Computed values

With PET-MAD-S 1.6 (machine-learned potential), we obtain for the (010) surface of SnGeO4 (P21/c) (9.4 Å film) a specific surface energy of 1.23 J/m².
With DFT-LDA, we obtain for a neutral missing zirconium atom in tetragonal barium zirconium oxide (BaZrO3) (I4/mcm) (30 atoms/cell) a net spin magnetic moment per cell of 3.987 μ_B and a maximum local spin moment of 0.482 μ_B.
With MACE-MPA-0 (machine-learned potential), we obtain for cubic barium zirconium tantalum oxide (Ba2ZrTaO6) (Fm-3m) (remark: doubtful: the cell and its end members may not have kept one structure) an energy relative to the composition-weighted average of BaZrO3 and BaTaO3 in their Pm-3m forms of -6.159 meV/atom.
With DFT (PBEsol), we obtain for the (1 0 0) facet of orthorhombic zirconium nickel germanide (ZrNiGe2) (Pmn2_1) (slab thickness = 3.9 Å) an average nearest-neighbor distance of 2.465 Å, a separation of the film's two opposite outermost atomic planes of 2.567 Å and a shortest nearest-neighbor distance of 2.409 Å.
With DFT (PBEsol), we obtain for the (0 0 1) facet of Cr3S4-type Co3Se4 (slab thickness = 15.8 Å) an average nearest-neighbor distance of 2.299 Å, a separation of the film's two opposite outermost atomic planes of 15.13 Å and a shortest nearest-neighbor distance of 2.218 Å.
Calculations on monoclinic Al5In3P3As2Sb3 (Pm) with DFT (PBEsol) yield a formation energy from the elements of -0.22 eV atom⁻¹.
Calculations on a 2D sheet of gallium telluride (GaTe) with HSE06 hybrid DFT yield an ionisation energy of 5.64 eV.
With r2SCAN meta-GGA, we obtain for a selenium atom occupying a phosphorus lattice site (site 5 of 5) in orthorhombic indium gallium aluminum phosphide (In3GaAlP5) (Imm2) (10% Se doping) a theoretical largest eigenvalue gap in the neighborhood of the Fermi level of 1.292 eV and a theoretical HOMO-LUMO energy gap ΔEHL of 0.000 eV.
Experiment gives HfO2 (Fm-3m) a volume of 11.15 Å³/atom (diffraction). With DFT (PBEsol), we obtain for cubic HfO2 (Fm-3m) an atomic volume of 10.7 A^3/atom.
With PET-OMat-S (machine-learned potential), we obtain for the (0 1 0) facet of orthorhombic PdNiGeSi (Pmn2_1) (slab thickness = 10.9 Å) a specific surface energy of 1.18 J/m².
With PET-MAD-S 1.6+D3(BJ) (machine-learned potential), we obtain for monoclinic In2Al2As2SbP (Pm) a shear modulus (VRH average) of 30.47 GPa, a Hill Young's modulus EH of 78.34 GPa, a highest Γ-point phonon frequency of the simulation cell of 391.1 cm⁻¹, an energy relative to the composition-weighted average of InAlAsSb and InAlAsP in their Pmn21 forms of 20.29 meV/atom, a VRH Poisson's ratio of 0.285 and a theoretical Vickers hardness (Hv, empirical model) of 4.601 GPa.
With DFT (PBE), we obtain for rhombohedral Pt2In3Sn intermetallic (R3m) a length of lattice vector a of 4.599 Å and a lattice constant c of 22.51 Å.
With PET-OMat-S (machine-learned potential), we obtain for triclinic In4AlSbAs4 (P1) a formation energy from the elements of -0.24 eV atom⁻¹.
Calculations on D023 HfAl3 (I4/mmm) with DFT (PBEsol) yield a density of states within about 0.4 eV of the Fermi energy of 0.279 states/eV per atom.
With r2SCAN meta-GGA, we obtain for a 2D sheet of Ge3H (bromine replacing the outermost hydrogen) an electron affinity χ of 5.05 eV.
Calculations on the (1 0 0) facet of D023 ZrAl3 (I4/mmm) (slab thickness = 10.0 Å) with r2SCAN meta-GGA (remark: doubtful: it includes the strain energy of another functional's geometry) yield a specific surface energy of 1.81 J/m².